First-principles data

## MgNi2Al in No. 194
DFT (PBEsol) results
calculated band gap Eg: 0.00 eV

## Zr5C4 in No. 166
DFT-LDA results
density of states within about 0.2 eV of the Fermi energy: 0.427 states/eV per atom

## Fe2PtAl3 in No. 123
PBEsol+SOC results
density of states within about 0.2 eV of the Fermi energy: 0.745 states/eV per atom
maximum site-projected spin moment: 0.249 μB
highest atom-resolved orbital moment mL in absolute value: 0.017 μB

## CuVAl in I4mm
MACE-MPA-0 (machine-learned potential) results
ΔEf: -0.12 eV per atom

## Ca2Cu3PdGe2P2 in No. 5
DFT (r2SCAN) results
ρ_calc: 5.828 g/cc
mean nearest-neighbour distance: 2.523 Å
lattice constant a: 5.740 Å
lattice parameter b: 10.09 Å
lattice parameter c: 5.751 Å
conventional unit cell angle β: 90.45 °

## Zn2VSe4 in I-4
MACE-MPA-0 (machine-learned potential) results
C44: 18.64 GPa
Poisson's ratio (Voigt–Reuss–Hill average): 0.273
longitudinal wave speed cL in a polycrystal: 3.296 km/s
transverse sound velocity vt of the polycrystalline aggregate: 1.841 km/s
Debye temperature derived from elastic moduli: 207.8 K

## C14H24Ge2 in No. 12
PET-OMAD-S+D3(BJ) (machine-learned potential) results
volume: 9.3 Å3/atom

## Zr2PdMn3Al2 in P3m1, no spin
DFT-LDA results
density of states within about 0.2 eV of the Fermi energy: 1.116 states/eV per atom

## Pb3Be3S2Se4 in Cm, +1.5% uniaxial strain along [010], other dimensions held
DFT (PBEsol) results
calculated band gap Eg: 0.95 eV

## MgTiAu4 in No. 65
DFT (PBEsol) results
ΔEf: -0.51 eV per atom

## U2PtC2 in No. 139
MACE-MPA-0 (machine-learned potential) results
ΔEf: -0.38 eV per atom

## Ag2CuAu9 in C2/m, -0.75% biaxial strain in the (100) plane
SevenNet-0 (machine-learned potential) results
elastic strain energy: 0.384 meV per atom
avg. in-plane stress (+ = tension): -0.449 GPa

## AgSe2O5 in No. 15, (001) biaxial strain, ε = -4.5%
optPBE-vdW results
volume: 15.5 Å3/atom

## Co5Ga4Al in No. 123
r²SCAN+rVV10 results
remark: doubtful: the average over energy may be far from the value at the Fermi level itself, and can even change the other way
density of states within about 0.2 eV of the Fermi energy: 0.542 states/eV per atom

## Mg5HgS4Se2 in P3m1
DFT (r2SCAN) results
conduction-band effective mass: 0.27 m0

## EuCoGe3 in No. 107
DFT (PBEsol) results
total magnetic moment per atom: 1.34 Bohr magnetons per atom

## Al7PAs6 in R3m, -1% biaxial strain in the (0001) plane
DFT (PBEsol) results
volume: 22.2 Å3/atom

## CuAu-type NiPt, applied [001]–[100] shear of +3%
v2-sregTM results
density of states within about 0.2 eV of the Fermi energy: 1.060 states/eV per atom
average Fermi velocity: 3.919 10⁵ m/s
spin polarization near EF: -54.57 %
maximum site-projected spin moment: 0.795 μB
expt.: unstrained Ni0.5Pt0.5 (alloy, Fm-3m): ordered moment = 0.28 μB (for Ni, magnetic diffuse neutron scattering)

## Ti5Mo2 in No. 139
OFR2 results
density of states within about 0.2 eV of the Fermi energy: 1.590 states/eV per atom

## C10H8Br2I2N2Pd in No. 2
HISS+SOC results
remark: doubtful
conduction-band effective mass: 2.45 m0

## Y6Ir3CoNi2Zn3 in No. 44
DFT (r2SCAN) results
lattice constant a: 8.259 Å
lattice parameter b: 12.46 Å
lattice parameter c: 5.588 Å
ρ_calc: 8.561 g/cc
mean nearest-neighbour distance: 2.639 Å
distance from yttrium to the closest atom in its first coordination shell: 2.837 Å

## CoPtSi2 in No. 26
SevenNet-l3i5 (machine-learned potential) results
G_Hill: 50.22 GPa
VRH Young's modulus: 137.0 GPa
Poisson's ratio (Voigt–Reuss–Hill average): 0.364
longitudinal wave speed cL in a polycrystal: 4.956 km/s
transverse sound velocity vt of the polycrystalline aggregate: 2.292 km/s
Debye temperature derived from elastic moduli: 323.1 K

## Ta2MoO8 in No. 35, applied [010]–[001] shear of +2.25%
HSE06@PBE results
remark: doubtful: the cells may differ in a second way, such as a distortion that only some of them made, so their differences needn't come from the stated change
calculated band gap Eg: 2.94 eV

## CaAu3Ni2 in No. 191
r²SCAN+rVV10 results
volume: 17.5 Å3/atom

## BeP2 in No. 14, (010) biaxial strain, ε = +0.5%
DSH results
calculated band gap Eg: 1.83 eV

## Li4CoSn2S7 in No. 5
mBEEF results
remark: doubtful: it includes the strain energy of another functional's geometry
ΔEf: -0.97 eV per atom

## AgPtCu2 in No. 13
EAM (force field) results
volume: 13.7 Å3/atom

## Fe6PtNi in P4/mmm, P4/mmm order with 33% unlike pairs
EAM (force field) results
remark: doubtful: it relaxed to a cell whose proportions differ from the given one's by over 8%
volume: 11.5 Å3/atom

## CoNi3 in No. 139
SevenNet-l3i5 (machine-learned potential) results
incompressibility: 235 GPa

## V2WN3 in No. 143, (0001) biaxial strain, ε = +1%
DFT (r2SCAN) results
εzz (z normal to the (0001) plane): -0.504 %

## SnSi4CGe4 in No. 119, applied [110]–[001] shear of +6.75%
TM results
density of states within about 0.2 eV of the Fermi energy: 0.180 states/eV per atom

## Ag2MgC2O6 in No. 148
MACE-MPA-0 (machine-learned potential) results
C11: 128.9 GPa
C12: 44.51 GPa
C13: 44.35 GPa
C33: 65.70 GPa
C44: -2.83 GPa